Simulation summary

In the lab, CoPt (P4/mmm) shows a volume of 13.34 Å³/atom (diffraction). At the mBEEF level, L10 CoPt (space group P4/mmm) shows a volume of 13.0 Å³ per atom.